First-principles data

Formula & Symmetry & Case & experiment & Functional & Remark & Result \\
\hline
BiGaO3 & Pcca & - & - & r²SCAN+D3(BJ)-ATM & - & E_form -1.71 eV atom⁻¹ \\
Cd5ZnSe2S2Te2 & Cm & - & - & DFT-PBEsol & - & E_form -0.52 eV atom⁻¹ \\
Li₂RaSiS₄ & No. 121 & - & - & OFR2 & - & V/N 22.2 Å^3/atom \\
Ba-Pt-Zn compound Ba₂Pt₂Zn & No. 71 & - & - & r²SCAN+D3(BJ)-ATM & - & V/N 25.6 Å^3/atom \\
Ba₂MgCd₃Ge₄ (barium magnesium cadmium germanide) & No. 21 & - & - & vdW-DF3-opt1 & - & E_form -0.45 eV atom⁻¹ \\
TiGe & Pnma & on the lattice of TiSi & unstrained TiGe (Pnma): resistivity = 152.2 μΩ cm (298 K) & DFT-PBEsol & doubtful & intrinsic resistivity at 300 K 20.4 micro-ohm cm \\
Pb₃SnSe₃Te & No. 160 & (0001) biaxial strain, ε = -2% & - & DFT-r2SCAN & - & cell length a 4.314 Å; c-axis lattice parameter 44.43 Å; volumetric mass density 7.684 g cm⁻³; average nearest-neighbour interatomic distance 3.007 Å; lattice strain perpendicular to the (0001) planes 2.637 % \\
InBP₂ & No. 160 & - & - & DFT-r2SCAN & - & E_form 0.07 eV atom⁻¹ \\
ZrGeO₄ & No. 65 & (010) biaxial strain, ε = -0.8% & - & DD-r²SCANH & - & calculated bandgap energy 3.97 eV \\
Sr₂Ga₃Al₄Si (strontium gallium aluminum silicide) & No. 115 & - & - & r²SCAN+rVV10 & doubtful: it includes the strain energy of another functional's geometry & E_form -0.37 eV atom⁻¹ \\
Cs₂AcLaSeS₃ & No. 6 & - & - & DFT-PBEsol & - & frequency of the lowest Γ-point optical mode (negative values denote imaginary frequencies) 43.47 cm^-1; average electronic part of the relative permittivity 4.928; direction-averaged n(0) 2.220 \\
HfReS2Te2 & P3m1 & - & - & rVV10 & - & DOS near EF (about ±0.2 eV) 0.616 states/eV per atom; Hill-averaged shear modulus GH 13.37 GPa; Young's modulus E in the Hill approximation 36.28 GPa; C11 90.51 GPa; C12 64.59 GPa; C13 16.23 GPa \\
MgMn₂Zn₄O₇ (magnesium manganese zinc oxide) & No. 160 & - & - & MACE-MPA-0 (machine-learned potential) & not the ground state & C44 27.18 GPa; ν_VRH 0.367; longitudinal sound speed in the polycrystalline material 5.921 km/s; aggregate shear-wave velocity VS 2.711 km/s; Debye characteristic temperature from elastic data 388.2 K \\
Sr₂Co₂OSe₂F₂ & No. 139 & at 12 GPa & - & DFT-r2SCAN & without LO-TO splitting & top zone-centre optical mode 474 cm^-1 \\
In₃GaAlN₅ (indium gallium aluminum nitride) & No. 160 & - & - & DFT (LDA) & doubtful: it includes the strain energy of another functional's geometry & E_form -0.68 eV atom⁻¹ \\
TiS₃ (titanium sulfide) & No. 11 & - & volume = 18.12 Å³/atom (293 K, diffraction) & HSE06+D3(BJ) & - & V/N 17.4 Å^3/atom \\
Rb2TiCl4Br2 & I4/mmm & +0.8% biaxial strain in the (001) plane & - & DFT-r2SCAN & - & calculated smallest direct gap 2.063 eV \\
SrPdSn3 & I4mm & - & - & DFT-r2SCAN & - & phonon resistivity ρph perpendicular to c at T = 300 K 21.38 micro-ohm cm; ρph(300 K) along c 32.94 micro-ohm cm; EPC constant λ 0.429; 300 K electron mean free path 8.825 nm \\
Sc-Ru-Mg compound Sc₂RuMg₂ & No. 139 & - & - & PET-OMat-S (machine-learned potential) & - & C44 45.49 GPa; ν_VRH 0.253; longitudinal sound speed in the polycrystalline material 5.228 km/s; aggregate shear-wave velocity VS 3.005 km/s; Debye characteristic temperature from elastic data 360.8 K \\
K₂BaTa₂O₇ (potassium barium tantalum oxide) & No. 139 & at 4 GPa & - & DFT-r2SCAN & without LO-TO splitting & top zone-centre optical mode 837 cm^-1 \\
Sc-Pt-Ga compound ScPt₂Ga & No. 194 & - & - & DFT-PBEsol & - & C33 246.4 GPa; C44 49.46 GPa; ν_VRH 0.365; longitudinal sound speed in the polycrystalline material 4.324 km/s; aggregate shear-wave velocity VS 1.992 km/s; Debye characteristic temperature from elastic data 260.9 K \\
BiSb3STe5 & Pm & +2.4% uniaxial strain along [001], other dimensions held & - & r²SCAN+D3(BJ) & - & elastic strain energy 1.675 meV/atom; axial stress under uniaxial loading (tensile positive) 0.649 GPa \\
NiCu₂Si (nickel copper silicide) & No. 139 & - & - & PBEsol+DMFT & - & largest paramagnetic-state d-shell local moment at long times 0.035 Bohr magnetons; instantaneous d-shell moment (maximum over sites) 0.936 Bohr magnetons; mass enhancement m*/m 1.087 \\
KLiMgSe₂ (potassium lithium magnesium selenide) & No. 119 & - & - & PET-OMAD-S (machine-learned potential) & without LO-TO splitting & top zone-centre optical mode 378 cm^-1 \\